NbMoSn2S8 (Pmm2); r²SCAN+SOC; electronic density of states near the Fermi level (within about 0.4 eV) 0.377 states/eV per atom
tetragonal CaMg8Rh4 (I4/mmm); HSE06 (remark: doubtful: the average over energy may be far from the value at the Fermi level itself, and can even change the other way); electronic density of states near the Fermi level (within about 0.4 eV) 0.307 states/eV per atom
orthorhombic ordered TiFe2Al0.5Ga0.5 (Pmma); LDA; electronic density of states near the Fermi level (within about 0.4 eV) 1.075 states/eV per atom; spin polarization ratio near the Fermi energy -23.22 %; max. atomic spin moment m_s 0.529 μB
HfCoAl (P31m), neutral Hf-on-Al antisite, 27-atom cell; r2SCAN; electronic density of states near the Fermi level (within about 0.4 eV) 0.625 states/eV per atom
L12 CrPt3 (Pm-3m); r²SCAN-L; electronic density of states near the Fermi level (within about 0.4 eV) 1.095 states/eV per atom; spin polarization ratio near the Fermi energy 54.16 %; max. atomic spin moment m_s 2.868 μB; vs experimental value: ordered moment 2.88 μB (for Cr, polarized neutron diffraction)
monoclinic Ta2Nb2TiC5 (C2/m); AM05; electronic density of states near the Fermi level (within about 0.4 eV) 0.323 states/eV per atom
hexagonal Ba2Au6Ge3 (P-62m); SG4; electronic density of states near the Fermi level (within about 0.4 eV) 0.413 states/eV per atom
orthorhombic ZrTa3Ga2 (Fmm2), Sn at the Ta position (Sn_Ta) (next to 4 Ga, 8 Ta and 3 Zr), site fraction 1/18; r²SCAN+SOC; electronic density of states near the Fermi level (within about 0.4 eV) 0.472 states/eV per atom
L12 NbIr3, Re at the Nb position (Re_Nb), site fraction 1/8; LDA; electronic density of states near the Fermi level (within about 0.4 eV) 0.483 states/eV per atom
tetragonal ordered Zr2Ge0.5Si0.5 (P4/mcc), neutral H in an interstitial position (H_i), 24-atom host supercell; HSE06; electronic density of states near the Fermi level (within about 0.4 eV) 0.348 states/eV per atom
hexagonal hafnium diboride; PBEsol; electronic density of states near the Fermi level (within about 0.4 eV) 0.094 states/eV per atom
triclinic MgAuSe2O6 (P-1); PBEsol (remark: doubtful: it relaxed to a cell whose proportions differ from the given one's by over 8%); electronic density of states near the Fermi level (within about 0.4 eV) 0.195 states/eV per atom
In6GaTe4Se3 (Cm), neutral Se-on-Te antisite (site 2 of 4), 42-atom cell; PBEsol; electronic density of states near the Fermi level (within about 0.4 eV) 0.427 states/eV per atom
2H-tantalum disulphide, I at the S position (I_S), site fraction 1/16; HSE06+D3(BJ) (remark: doubtful: the cells may differ in a second way, such as a distortion that only some of them made, so their differences needn't come from the stated change); electronic density of states near the Fermi level (within about 0.4 eV) 0.352 states/eV per atom
tetragonal SrMg8Zn4 (I4/mmm), neutral N in an interstitial position (N_i), 52-atom host supercell; LAK; electronic density of states near the Fermi level (within about 0.4 eV) 0.355 states/eV per atom
tetragonal MoGeO4 (I41md), neutral Mo vacancy defect (Vac_Mo), 24-atom host supercell; r²SCAN+rVV10; electronic density of states near the Fermi level (within about 0.4 eV) 0.060 states/eV per atom; spin polarization ratio near the Fermi energy 45.68 %; net spin magnetic moment per cell 2 μB; max. atomic spin moment m_s 0.615 μB